PET-MAD-S 1.6 (machine-learned potential) predicts that PdTeSe (P3m1) has a volume of 22.7 Å³ per atom.
DFT (LDA) predicts that AgInCl4 (I-4) (P = 3 GPa) has a wavenumber of the lowest-lying optical phonon at the Brillouin zone centre (negative if imaginary) of 39.52 cm-1.
DFT (LDA) gives Co2GaGe (Fm-3m) (+4.5% (001) biaxial strain) a volume of 11.7 Å³ per atom.
Stillinger-Weber (force field) gives Hg3Zn2Se5 (R3m) a volume of 25.8 Å³ per atom.
DFT-r2SCAN predicts that B5N4As (I-4) has a volume of 7.3 Å³ per atom.
TASK predicts that ordered Ba0.5Sr0.5CaLa2O5 (I422) has a conduction-band effective mass of 0.84 m_0.
DFT-r2SCAN gives BaIrBr6 (R-3m) a volumetric mass density of 5.514 g/cc, a ⟨d_NN⟩ of 2.595 Å, a unit cell dimension a of 9.944 Å, a unit-cell edge length c of 8.535 Å and a mean radius of the first coordination shell around the bromine site of 2.473 Å.
DFT (LDA) gives ordered Ga0.2Al0.8Sb (I-4m2) a directional harmonic mean hole mass ⟨1/m_h*⟩⁻¹ of 0.177 m_0.
In experiments on NiP2 (C2/c), the volume is 14.50 Å³/atom (diffraction). PET-OMAD-S (machine-learned potential) gives NiP2 (Pnnm) a volume of 13.5 Å³ per atom.
PBEsol+D3(BJ) gives Rb2GeF4Br2 (I4/mmm) a directional harmonic mean hole mass ⟨1/m_h*⟩⁻¹ of 3.327 m_0.
DFT (LDA) gives SrCuSb (P-6m2) a volume of 24.5 Å³ per atom.
HSE06+D3 gives C3ClN (P21/m) a computed VBM–CBM gap of 5.15 eV.
HSE06+D3(BJ) gives ZrPt2Se3Te3 (P3m1) a computed VBM–CBM gap of 0.00 eV.
PET-OMAD-S (machine-learned potential) gives BaMgAu (P-6m2) a c44 of 11.78 GPa and a VRH Poisson's ratio of 0.376.
DFT-r2SCAN gives InGa5P3As3 (P3m1) (on the lattice of InGa5P3Sb3) (remark: without LO-TO splitting) a highest optical phonon frequency at Γ of 324 cm-1.
DFT-PBEsol predicts that Al4B2N4AsP (Cm) has a formation energy per atom of -0.81 eV/atom.
DFT-HSE06 gives Ti3WC3N (R3m) a DOS near E_F (about ±0.2 eV) of 0.284 states/eV per atom.
rigid-ion Morse (force field) gives ordered CaSi0.5Ge1.5O5 (P-1) a G_H of 35.48 GPa, a Young's modulus E in the Hill approximation of 94.44 GPa, a highest Γ-point phonon frequency of the simulation cell of 946.9 cm-1, an excess enthalpy over a mechanical mixture of C2/c CaGe2O5 and C2/c CaSi2O5 of 45.93 meV per atom, a VRH Poisson's ratio of 0.331 and a polycrystalline P-wave velocity of 5.653 km/s.
DFT-PBEsol predicts that CaMgPH (R-3m) (remark: without LO-TO splitting) has a highest optical phonon frequency at Γ of 1125 cm-1.
DFT-PBEsol predicts that CaMgAg4 (F-43m) has a computed VBM–CBM gap of 0.00 eV.
PET-OMat-S (machine-learned potential) gives Sc6Ru2LiAg3 (I4mm) a formation energy per atom of -0.37 eV/atom.
When unstrained CuAlO2 (delafossite, R-3m) is measured, the thermal conductivity is 3.5 W/(m K) (298 K, bulk material) and the thermal conductivity is 3.5 W/(m K) (298 K). DFT-r2SCAN gives 2H-CuAlO2 (P63/mmc) (-1% (11-20) biaxial strain) a wavenumber of the lowest-lying optical phonon at the Brillouin zone centre (negative if imaginary) of 70.71 cm-1, a Tr(κ_L)/3 at 300 K of 69.16 W/m-K, a lattice thermal conductivity perpendicular to the c axis at 300 K of 60.94 W/m-K, a κ_ph ∥ c at 300 K of 85.59 W/m-K and a mean phonon thermal conductivity κ_ph at 300 K, excluding phonon-isotope scattering of 70.33 W/m-K.
PBEsol+D3(BJ) predicts that ordered In0.2Ga0.4Al0.4As (I-4m2) has a volume of 23.2 Å³ per atom.
SevenNet-l3i5+D3(BJ) (machine-learned potential) gives CsSbO2 (C2/c) (remark: doubtful: it relaxed to a cell whose proportions differ from the given one's by over 8%) a formation energy per atom of -1.58 eV/atom.
In the lab, H3BOF4 (P-1) shows a = 4.758, b = 6.047, c = 6.352 Å (on the paper's own axes). r2SCAN+D3(BJ) gives H3BOF4 (P-1) (at 1.5 GPa) (remark: doubtful: two programs disagree under rVV10) a unit cell dimension a of 4.272 Å and a ΔV/V_0 of -6.680 %.
DFT-PBEsol predicts that Sc2SSe2 (Immm) has a wavenumber of the lowest-lying optical phonon at the Brillouin zone centre (negative if imaginary) of 107.7 cm-1.
DFT-PBEsol predicts that ordered W0.5Mo0.5Si2 (P4/mmm) has a DOS near E_F (about ±0.2 eV) of 0.086 states/eV per atom, a direction-averaged ω_p of 2.552 eV, an unscreened plasma energy in the basal plane of 2.382 eV, a ħω_p,c of 2.862 eV, a ρ_0λ averaged over transport directions of 50.04 10⁻¹⁶ Ω m² and a basal-plane ρλ of 55.54 10⁻¹⁶ Ω m².
DFT-r2SCAN predicts that Ca2Sn3Al (Cm) (at the lattice parameters of Ca2Ga3Al) has a ⟨d_NN⟩ of 2.718 Å and a ⟨d_NN⟩ (Sn site, 10-fold coordination) of 3.039 Å.
DFT-PBEsol predicts that MoCdInF6 (P312) (remark: without LO-TO splitting) has a highest optical phonon frequency at Γ of 466 cm-1.
DFT-HSE06 gives NiAs-type ScTe a DOS near E_F (about ±0.2 eV) of 0.514 states/eV per atom.
rVV10 predicts that ICl3 (P-1) (at 2 GPa) has a wavenumber of the lowest-lying optical phonon at the Brillouin zone centre (negative if imaginary) of 56.50 cm-1.
PBEsol+DMFT gives Zr2Hf2CoIrSi4 (C222) a maximum long-time d-shell magnetic moment in the paramagnetic phase of 0.532 μ_B, a largest instantaneous d-electron local moment of 1.494 μ_B and a quasiparticle mass enhancement of 1.289.